Crystal, Space group, System, Method, V/N [A^3/atom], expt.
SnSi3CGe3, Cm, -0.75% biaxial strain parallel to (010), DFT-PBEsol, 19.3, -
C, Fd-3m, "ε_[001] = -3%, uniaxial", LCBOP (force field), 5.5, unstrained C (Fd-3m): volume = 5.67 Å³/atom (diffraction)
YAlN2, P4/mmm, under 3 GPa pressure, PET-OMAD-S (machine-learned potential), 11.7, -
zincblende InN, -, "ε_[111] = +2%, uniaxial", DFT (LDA), 15.4, unstrained InN (P63mc): volume = 15.39 Å³/atom (diffraction)
fcc Au, -, -, revPBE, 18.6, "volume = 16.88 Å³/atom (293 K, diffraction)"
LiPbN, P42/mmc, under 4.5 GPa pressure, DFT-PBE, 16.2, -
Al3PAs2, P3m1, -, PET-MAD-S 1.6+D3(BJ) (machine-learned potential), 21.8, -
NiCuAl2, P4/mmm, -, DFT-PBEsol, 12.2, -
antifluorite Mg2Pb, -, +0.75% biaxial strain parallel to (001), DFT-PBE, 27.8, "unstrained Mg2Pb (Fm-3m): volume = 26.38 Å³/atom (293 K, diffraction)"
V2MoRu, Fm-3m, under 6 GPa pressure, MACE-MPA-0 (machine-learned potential), 13.8, -
NbSi6C7, R3m, +1% biaxial strain parallel to (0001), CHGNet 0.3.0 (machine-learned potential), 11.1, -
WPt, Pmma, -3% biaxial strain parallel to (100), EAM (force field), 16.2, -
InLiMn2O4, Pmm2, -, DFT-PBEsol, 10.8, -
TaMoCo6, P-6m2, -0.75% biaxial strain parallel to (0001), DFT-PBEsol, 11.2, -
ScInGa2O6, R3, -, DFT (r2SCAN), 10.9, -
Hf3GeO8, Cmmm, under 9 GPa pressure, DFT (r2SCAN), 9.9, -
Hf3CN2, C2/m, -1% biaxial strain in the (001) plane, AM05, 11.5, -
CdHgSeTe, P3m1, -, PET-OMat-S (machine-learned potential), 33.6, -
TiCrAlC, P-3m1, -, DFT-PBE, 12.5, -
Ni9Cu3O16, P-4m2, -, PBE+U, 10.1, -
Li2NaBi, Fm-3m, -, DFT-PBE, 21.7, -
CuPd2AuSn2, P-3m1, under 2.5 GPa pressure, DFT-PBE, 17.3, -
BaSr2Nb3O9, P4/mmm, +1.6% biaxial strain parallel to (110), DFT (r2SCAN), 13.6, -
LiMnAs, P4/nmm, +1% biaxial strain parallel to (001), PET-OMat-S (machine-learned potential), 15.9, unstrained LiMnAs (P4/nmm): volume = 18.72 Å³/atom (diffraction)